Computed values

formula & symmetry & theory & remark & result & experimental value \\
\hline
Au₂ZnSiS₂Te₂ & C2 & PET-MAD-S 1.6 (machine-learned potential) & - & K0 39 GPa & - \\
COS & R3m & HSE06+D3 & without LO-TO splitting & highest Γ-point phonon frequency 2103 cm-1 & COS (R3m): highest zone-centre phonon = 2004 cm⁻¹ (film, 65 K, infrared transmission at normal incidence) \\